Calculated properties

beta-trisilicon tetranitride, spin-restricted
functional: r2SCAN
E_form: -1.28 eV per atom
expt.: Si3N4 (P63/m): formation enthalpy -828 kJ/mol (powder, 298.15 K, fluorine combustion calorimetry)

ZrHfN in P3m1, no. 156, (10-12) slab
functional: r2SCAN
surface energy: 1.99 J m-2

ZnIr4Sc3 in P4/mmm, no. 123
functional: r2SCAN
shear modulus G: 90 GPa
modulus of elasticity in tension: 232 GPa

Zn16IrSi15O48 in P1
functional: HSE06
calculated E_g: 2.50 eV

sulvanite-type copper tantalum selenide
functional: r2SCAN
total magnetic moment per atom: 0.00 μB/atom

Ca2NBr (calcium nitride bromide) in R-3m, no. 166
functional: HSE06
calculated E_g^dir: 3.55 eV
bandgap calculated with spin–orbit coupling (SOC): 3.54 eV

TiZrTe4 in P2/m, no. 10
functional: r2SCAN+rVV10
E_form: -0.93 eV per atom

PdPt6Sb in Fm-3m
functional: r2SCAN
bulk modulus B_0: 230 GPa

PdMnF6 in R-3, no. 148
functional: r2SCAN+rVV10
ρ_calc: 4.85 g/cc
energy relative to the most stable decomposition products: -62 meV per atom
atomisation energy per atom: 3.90 eV per atom

ZnSrSbF in P4/nmm, no. 129
functional: r2SCAN
shear modulus G: 18 GPa
modulus of elasticity in tension: 49 GPa

Ru2BaGe2 in I4/mmm, no. 139
functional: r2SCAN
ρ_calc: 7.54 g/cc
energy relative to the most stable decomposition products: 25 meV per atom
atomisation energy per atom: 4.98 eV per atom
DOS(E_F): 0.36 per eV per atom

ZnNdCsSe3 in Cmcm, no. 63
functional: r2SCAN
shear modulus G: 13.4 GPa
modulus of elasticity in tension: 33.9 GPa

Al9NiCa in P63/mmc, no. 194, (11-22) slab, spin-restricted
functional: r2SCAN
surface energy: 0.99 J m-2

CrFe8Cu16Si7Se32 in C2, no. 5
functional: r2SCAN
calculated E_g: 0.44 eV

SbS2 in C2/m, Sn on Sb's site
functional: r2SCAN+rVV10, against HSE06's band edges
distance of the deepest charge transition level from the closer band edge: 0.30 eV
E_C − E_D: 1.42 eV
dopant acceptor level above the VBM: 0.30 eV

InSiTe3 in P-31m, no. 162, scheme: MBD-FI, parts: layers
functional: HSE06 without dispersion (on r2SCAN+rVV10's structures)
HSE06 interlayer binding energy without van der Waals correction: 0.1 meV/Å^2

CuBi7Sb24Se48 in Cm, no. 8
functional: HSE06
calculated E_g: 0.00 eV

Li6MgNi7O16 in P-1
functional: r2SCAN
remark: the magnetic order is undecided
maximum atomic magnetic moment μ_max: 0.84 μB
net magnetization: 0.00 T
energy gain of the FM state over the most stable alternative spin configuration: -1 meV per magnetic atom

Y8N7 in Fm-3m, (100) surface
functional: r2SCAN
surface energy: 1.08 J m-2

BaSn3O4 in P-62c
functional: DD-RSH-CAM with spin-orbit coupling
calculated difference between the lowest direct and fundamental band gaps (E_dir − E_g) in DD-RSH-CAM: 0.00 eV

Ti3P-type Nb3Si, O(i)
functional: r2SCAN
single-atom oxygen binding energy in the host: 2.92 eV
V(host + one O atom) − V(host): 7.2 Å3
M_tot(host cell + one O atom) − M_tot(host cell): 0.00 μB

Cd31VSe32 in C2/m
functional: r2SCAN
maximum atomic magnetic moment μ_max: 2.40 μB
net magnetization: 0.00 T
magnitude of the spin polarization at the Fermi level: 0.00 %
energy gain of the FM state over the most stable alternative spin configuration: -4 meV per magnetic atom

CaBi2Nb2O9 (bismuth calcium niobate) in Cmc21, no. 36, (110) slab
functional: r2SCAN
r2SCAN E_ads(H2, molecular): -0.10 eV

Ti2NiAl3 in P4/mmm, (102) surface, no spin
functional: r2SCAN
work function Φ: 4.28 eV